Computed values

[DFT-LDA] Ti3Ta3Al2C4 (space group P3m1), -1% biaxial strain in the (10-10) plane: average DOS within approximately ±0.4 eV of the Fermi level = 0.313 states/eV per atom
[DFT (PBEsol)] La3Pt2 (space group R-3), on the lattice of La3Rh2: average DOS within approximately ±0.4 eV of the Fermi level = 0.909 states/eV per atom
[DFT (PBEsol)] Li2NbSe2 (space group P-4m2), P-4m2 order with 67% unlike pairs: average DOS within approximately ±0.4 eV of the Fermi level = 0.880 states/eV per atom
[DFT (PBE)] hexagonal BiVS4 (bismuth vanadium sulfide) (space group P-6m2, no. 187), treated as non-magnetic (remark: doubtful): average DOS within approximately ±0.4 eV of the Fermi level = 0.723 states/eV per atom
[r2SCAN meta-GGA] NaNb4O5F (space group P4/mmm), +2% biaxial strain in the (001) plane: average DOS within approximately ±0.4 eV of the Fermi level = 0.212 states/eV per atom, average in-plane normal stress (+ tensile, − compressive) = 9.075 GPa
[DFT-LDA] Si2CGe (space group Cm), +3% uniaxial strain along [100], other dimensions held: average DOS within approximately ±0.4 eV of the Fermi level = 0.195 states/eV per atom
[PBE+D3(BJ)] Sr3Fe2O5Br2 (space group I4/mmm), +1% biaxial strain in the (001) plane (remark: not the ground state): average DOS within approximately ±0.4 eV of the Fermi level = 0.329 states/eV per atom, spin polarization ratio near the Fermi energy = -23.91 %, maximum local spin moment = 3.042 μB, strain energy = 1.708 meV/atom, average in-plane normal stress (+ tensile, − compressive) = 1.623 GPa; vs experiment: unstrained Sr3Fe2O5Br2 (I4/mmm): ordered moment 4.08 μB (for Fe, 4 K, neutron powder diffraction)
[DFT (PBEsol)] monoclinic ZrTi2N3 (zirconium titanium nitride) (space group P2/m, no. 10), uniaxial strain ε = +2.4% along [010]: average DOS within approximately ±0.4 eV of the Fermi level = 0.412 states/eV per atom, strain energy = 6.894 meV/atom, uniaxial tensile stress (negative in compression) = 9.056 GPa